GFN1-xTB (tight binding) run on Ge3Si5 in P3m1, -1.5% biaxial strain in the (0001) plane finished: calculated band gap = 0.20 eV
MS2 run on SrLa in Cmmm (remark: doubtful: it includes the strain energy of another functional's geometry) finished: formation enthalpy = 0.21 eV per atom
GLLB-SC run on MgHg3Zn2S6 in P3m1 finished: CBM effective mass = 0.13 m_e
PET-OMAD-S (machine-learned potential) run on ZrTa3Si4 in Pmm2, under an applied pressure of 4 GPa finished: V/N = 15.8 Å^3/atom
DFT-r2SCAN run on Pb2Bi in P6/mmm (remark: without LO-TO splitting) finished: maximum zone-center phonon frequency (no LO-TO splitting) = 74 cm⁻¹
DFT-PBEsol run on In4N3Cl3 in Cm finished: minimum first-shell distance around Cl = 2.423 Å, longest Cl bond length in the first coordination shell = 2.813 Å
DFT-PBEsol run on Pt2Co2GeSi3 in Pm, under biaxial strain of +2.4% in the (001) plane finished: D(E) averaged from about 0.2 eV below to about 0.2 eV above EF = 0.255 states/eV per atom, total energy per atom referenced to zero strain = 15.07 meV per atom, ⟨σ∥⟩ (tension positive) = 7.163 GPa
PET-OMat-S (machine-learned potential) run on Sr3Mn2O8 in R-3m finished: elastic stiffness c44 = 28.75 GPa, νH = 0.319, polycrystalline P-wave velocity = 5.195 km s⁻¹, polycrystalline transverse sound velocity = 2.678 km s⁻¹, Debye temperature (elastic) = 368.3 K
DFT-PBEsol run on CrCoBr4 in Cmmm, under an applied pressure of 2 GPa finished: V/N = 21.5 Å^3/atom
DFT-PBEsol run on Ta2C3 in Pnma, on the lattice of Ta2N3 finished: average nearest-neighbour interatomic distance = 2.129 Å, d_avg (C site to first-shell neighbours) = 2.183 Å
DFT-PBE run on Ta2WNbP4 in P3m1 finished: calculated band gap = 0.00 eV
WC run on PtInSn in P-4m2 finished: D(E) averaged from about 0.4 eV below to about 0.4 eV above EF = 0.330 states/eV per atom
DFT-PBE run on Al3B2P2As3 in R3m, -3% biaxial strain in the (11-20) plane (remark: doubtful: the gap is so narrow that the bands may be inverted) finished: mh* (harmonic average over directions) = 0.354 m_e
HSE06@PBE run on Ga2AlP3 in P3m1, under biaxial strain of +2% in the (0001) plane finished: calculated lowest direct band-gap energy E_dir = 2.331 eV
MACE-MPA-0 (machine-learned potential) run on HgZn4S5 in R3m, +1% uniaxial strain along [1-100] finished: total energy per atom referenced to zero strain = 0.477 meV per atom, uniaxial stress σ (positive in tension) = 0.717 GPa
PET-OMat-S (machine-learned potential) run on Ga7Te10 in R32 finished: V/N = 33.6 Å^3/atom; vs experimental value: volume = 31.10 Å³/atom (diffraction)
r2SCAN+D3(BJ) run on MgTiSe3 in P4mm (remark: doubtful) finished: mh* (harmonic average over directions) = 0.730 m_e
SevenNet-0 (machine-learned potential) run on manganese(II) aluminate spinel, under biaxial strain of -1.6% in the (001) plane finished: total energy per atom referenced to zero strain = 3.240 meV per atom, ⟨σ∥⟩ (tension positive) = -3.229 GPa
DFT-PBE run on IrZrP2 in P4/nmm finished: incompressibility = 159 GPa
DFT-PBE run on lacunar spinel Mo4AlS8 in F-43m, under biaxial strain of -0.75% in the (001) plane finished: maximum local spin moment = 0.000 Bohr magnetons
SevenNet-l3i5 (machine-learned potential) run on ordered In0.4Ga0.6As in C2 (remark: without LO-TO splitting) finished: maximum zone-center phonon frequency (no LO-TO splitting) = 220 cm⁻¹; vs experimental value: In0.4Ga0.6As (alloy, F-43m): highest zone-centre phonon = 260 cm⁻¹ (far-infrared reflectivity)
vdW-DF2 run on AgBeN in P2_1/c (remark: doubtful: it includes the strain energy of another functional's geometry) finished: formation enthalpy = -0.26 eV per atom
DFT (LDA) run on MoReP2Cl2 in Cm, under biaxial strain of -3% in the (100) plane finished: D(E) averaged from about 0.2 eV below to about 0.2 eV above EF = 0.483 states/eV per atom
DFT-r2SCAN run on SrCr2As2 in I4/mmm, ε_[001] = +1.2%, uniaxial (remark: doubtful: it relaxed to a cell whose proportions differ from the given one's by over 8%) finished: D(E) averaged from about 0.2 eV below to about 0.2 eV above EF = 0.667 states/eV per atom, maximum local spin moment = 3.418 Bohr magnetons, total energy per atom referenced to zero strain = 0.141 meV per atom, uniaxial stress σ (positive in tension) = 0.091 GPa; vs experimental value: SrCr2As2 (I4/mmm): ordered moment = 1.9 μB (for Cr, give or take 0.1, at 12 K, by neutron diffraction, on a polycrystal)
DFT-PBE run on Pb2ZrTiO6 in P4/mmm, started as Pmmm finished: ΔE (vs. P4/mmm phase) = 0.00 meV per atom
rev-vdW-DF2 run on HfSnS4 in P-3m1 finished: CBM effective mass = 0.45 m_e
DFT (LDA) run on hawleyite (cadmium monosulfide), under an applied pressure of 1 GPa finished: V/N = 23.8 Å^3/atom; vs experimental value: CdS (F-43m) at ambient pressure: volume = 24.81 Å³/atom (diffraction)
r2SCAN+rVV10 run on Sn2GeMgO4, free-standing 2D crystal, +1.6% uniaxial strain along the shortest lattice vector, other dimensions fixed finished: mh* (harmonic average over directions) = 4.094 m_e, total energy per atom referenced to zero strain = 1.722 meV per atom, uniaxial membrane stress (negative in compression) = 0.974 N/m
PBE+U run on K2Fe2O3 in I2_13 finished: cell length a = 8.380 Å
LAK run on Cs4Si3Te3 in Fmm2 finished: calculated band gap = 0.00 eV
MS2 run on Ga6SbAs5 in P3m1, under biaxial strain of +4.5% in the (11-20) plane finished: V/N = 25.5 Å^3/atom
rigid-ion Morse (force field) run on ringwoodite (dimagnesium silicate), [001], [110] shear strain component = +5.4% finished: total energy per atom referenced to zero strain = 9.446 meV per atom, shear stress σs = 5.780 GPa